compound, symmetry, system, functional, result, experimental value
orthorhombic TaIrO4, Cmmm, -, LDA, DOS within ~0.2 eV of EF 0.267 states/eV per atom, -
triclinic Mg4SnGeSi2N8, P1, -, HSEsol, calculated VBM–CBM gap 3.93 eV, -
Sn2SSe, Pmn21, -, rVV10, calculated minimum direct energy gap 0.972 eV, -
monoclinic Sc4AlN5, C2/m, -, PBEsol, V/N 10.7 Å³ per atom, -
trigonal Cd2MgS3, P3m1, +1.2% equibiaxial strain in (0001), PBEsol, V/N 24.4 Å³ per atom, -
PtNiS2, Pmmm, -, PBEsol, DOS within ~0.2 eV of EF 0.185 states/eV per atom, -
trigonal CaCd2P2, P-3m1, under 3 GPa, HSE06, calculated VBM–CBM gap 1.82 eV, "CaCd2P2 (P-3m1) at ambient pressure: band gap = 1.58 eV (powder, photoluminescence)"
orthorhombic HgCdSeTe, Pmm2, lattice parameters set to HgZnSeTe values, HSE06, calculated VBM–CBM gap 0.70 eV, -